First-principles data

r²SCAN+D3(BJ) gives a two-dimensional crystal of Br2 Cd1 an electron affinity of 3.6 eV.
DFT-r2SCAN predicts that Ag1 S2 Sc1 in I-42d has a formation energy of -1.3 eV per atom.
DFT-PBEsol predicts that Cs1 Pd1 Se2 Tl1 in Imm2 (remark: doubtful) has a hole mass (harmonic mean over directions) of 0.523 m_e.
DFT-HSE06 gives hexagonal NbB2 a formation energy of -0.8 eV per atom. In experiments on it, the formation enthalpy is -0.683 eV/atom (298 K, calorimetry).
SCAN+rVV10 gives Pb1 Pt2 Y1 in P6_3/mmc (remark: doubtful: it includes the strain energy of another functional's geometry) a formation energy of -0.9 eV per atom.
vdW-DF-C09 gives Ba1 F1 Sb1 Zn1 in P4/nmm a volume of 23 Å³ per atom. Experiment gives Ba1 F1 Sb1 Zn1 (P4/nmm) a volume of 24.08 Å³/atom (293 K, diffraction).
rev-vdW-DF2 predicts that Rh3Mg2In in P4/mmm has a density of states within about 0.4 eV of the Fermi level of 0.513 states/eV per atom.
DFT-PBEsol gives Al1 Ga1 Pd2 in P4/mmm (superlattice period 2 + 2) a formation energy of -0.7 eV per atom.